Computed values

Formula, Space group, Case, Theory, Remark, Result, experiment
Y2FeZnC, P4/mmm, +3.6% uniaxial strain along [110], AM05, -, "density of states within about 0.2 eV of the Fermi level 0.422 states/eV per atom; energy relative to the unstrained cell 7.077 meV/atom; uniaxial stress, positive in tension 3.707 GPa", -
TiRuCN, R-3m, -, DFT (PBEsol), -, formation energy -0.3 eV per atom, -
AlNO4, P2_1, -, hybrid DFT (HSE06), -, lowest optical phonon at the zone centre (negative if imaginary) 70.87 cm⁻¹, -
barium platinum germanide (BaPtGe3), I4mm, -, optPBE-vdW, -, formation energy -0.7 eV per atom, -
Li2PtH6 (lithium hexahydridoplatinate(IV)), Fm-3m, "(001) plane strained biaxially by +3.6%, remaining dimensions unchanged", optB88-vdW, -, "energy relative to the unstrained cell 5.179 meV/atom; mean in-plane stress, positive in tension 2.549 GPa", -
Bi4O7, P-1, -1% biaxial strain in the (001) plane, HSE12+SOC, -, calculated smallest direct gap 2.587 eV, "unstrained Bi4O7 (P-1): band gap 1.82 eV (powder, UV-vis diffuse reflectance)"
CsSbO2, C2/c, -, DFT (r2SCAN), without LO-TO splitting, highest zone-center phonon frequency 632 cm⁻¹, -
HgMg3Se3Te, P3m1, -, DFT (r2SCAN), -, lowest optical phonon at the zone centre (negative if imaginary) 23.93 cm⁻¹, -
RbYS2, P63/mmc, +0.75% biaxial strain in the (10-10) plane, PET-OMat-S (machine-learned potential), -, volume 28 Å³ per atom, "unstrained RbYS2 (R-3m): volume 26.95 Å³/atom (302 K, diffraction)"
Rb4AuCl3, Pm-3m, -, EV93, -, hole mass (harmonic mean over directions) 1.168 m_e, -
CuAuZnGeS4, I-4, -, DFT (PBEsol), -, lowest optical phonon at the zone centre (negative if imaginary) 25.18 cm⁻¹, -
Mg2AsN3, Cmc2_1, -, DFT (PBEsol), without LO-TO splitting, highest zone-center phonon frequency 823 cm⁻¹, -
ordered Ta0.5Nb0.5W3, P4/mmm, -, hybrid DFT (HSE06), without LO-TO splitting, highest zone-center phonon frequency 265 cm⁻¹, -
CoSiN2, P6_3/mmc, -, DFT-LDA, -, density of states within about 0.2 eV of the Fermi level 0.901 states/eV per atom, -
TiVCSi, Pmm2, -, vdW-DF2, -, volume 14 Å³ per atom, -
tetragonal platinum(II) sulfide, -, -, DFT (r2SCAN), -, calculated band gap 0.7 eV, "optical gap 1.4 eV (at an unstated temperature, by diffuse reflectance)"
ordered Ge1.5Sn1.5C, Cm, -, DFT (PBEsol), without LO-TO splitting, highest zone-center phonon frequency 600 cm⁻¹, -
BeAg2GeS4, I-4, sheared by +2.25% between the [110] and [001] axes, DFT (r2SCAN), without LO-TO splitting, highest zone-center phonon frequency 515 cm⁻¹, -
hafnium zinc silicide (HfZn2Si), P4/mmm, -, DFT (r2SCAN), -, calculated band gap 0.0 eV, -
Al2PAs, R-3m, "+2.4% biaxial strain in the (0001) plane, other dimensions held", DFT (r2SCAN), -, mean distance to the nearest neighbour 2.595 Å; shortest distance from As to its first shell of neighbours 2.641 Å; longest distance from As to its first shell of neighbours 2.680 Å, -
titanium mercury chloride (Ti2HgCl4), C2/m, external pressure of 0.5 GPa, DFT-LDA, -, volume 22 Å³ per atom, -
Hg2Zn3Se4Te, R3m, -0.5% (0001) biaxial strain, DFT (r2SCAN), -, lowest optical phonon at the zone centre (negative if imaginary) 16.61 cm⁻¹, -
IrAl5 intermetallic, Pmmm, -, DFT (r2SCAN), -, density of states within about 0.2 eV of the Fermi level 0.344 states/eV per atom, -
ZrCu4ZnAl2, P4/mmm, -, DFT (r2SCAN), -, volume 14 Å³ per atom, -